Simulation summary

- MgAgHg$_{2}$Te$_{4}$ (space group Ama2, #40): PET-MAD-S 1.6 (machine-learned potential) G$_{H}$ 7.57 GPa, modulus of elasticity (Hill average) 21.31 GPa, Hill-averaged Poisson ratio 0.408, longitudinal sound velocity v$_{l}$ (polycrystalline) 2.758 km s⁻¹, transverse acoustic velocity v$_{T}$ in polycrystalline form 1.087 km s⁻¹, Debye temperature from elastic constants 113.4 K
- Sn$_{3}$Pb$_{3}$C$_{4}$Ge$_{2}$ (space group Pmm2, #25), -3% uniaxial strain along [100]: PET-MAD-S 1.6 (machine-learned potential) strain energy 6.003 meV per atom, uniaxial stress (+ tensile, − compressive) -2.961 GPa
- A15 Nb3Sn (space group Pm-3n), +3% biaxial strain in the (001) plane: LDA (VWN) calculated E$_{gap}$ 0.00 eV; vs measured: unstrained Nb3Sn (A15, Pm-3n): band gap 0 eV (a metal, no gap)
- Cu$_{4}$NiAl$_{5}$ (space group P4/mmm, #123): PET-OMat-S (machine-learned potential) ΔH$_{f}$ -0.28 eV per atom
- W4SeTe7 (space group Pm): r2SCAN+rVV10 theoretical density 9.365 g cm⁻³, mean NN distance 2.679 Å, unit-cell parameter a 6.084 Å, lattice constant b 3.514 Å, lattice parameter c 14.16 Å, ∠(a, c) of the conventional cell 90.04 deg
- Mg2AgAlTe4 (space group I-42m): DFT-PBEsol directionally averaged hole effective mass (harmonic mean) 0.378 mₑ, G$_{H}$ 13.69 GPa, modulus of elasticity (Hill average) 37.05 GPa, elastic stiffness c11 53.84 GPa, elastic stiffness c12 36.65 GPa
- alpha′-Ag$_{3}$In (space group Pm$\bar{3}$m, #221): DFT-PBEsol minimum optical phonon frequency ω$_{min}$ at the Γ point (imaginary modes negative) 97.20 cm^-1
- okayamalite (Ca$_{2}$B$_{2}$SiO$_{7}$), +1% uniaxial strain along [100]: DFT-r2SCAN average electron effective mass 0.57 mₑ
- WPtNi2Al4 (space group R3m): PET-OMAD-S (machine-learned potential) V/N 13.2 Å³/atom
- Bi$_{3}$SbO$_{2}$S$_{4}$ (space group Cm, #8), at 3 GPa: DFT-r2SCAN average electron effective mass 0.28 mₑ
- C$_{8}$H$_{4}$N$_{2}$S$_{2}$ (space group P2$_{1}$/c, #14), at 6 GPa: rVV10 average electron effective mass 3.47 mₑ
- C12H6N2O2S (space group P21/c), at 4 GPa: r2SCAN+D3(BJ) V/N 9.1 Å³/atom; vs measured: C12H6N2O2S (P21/c) at ambient pressure: volume 10.99 Å³/atom (120 K, diffraction)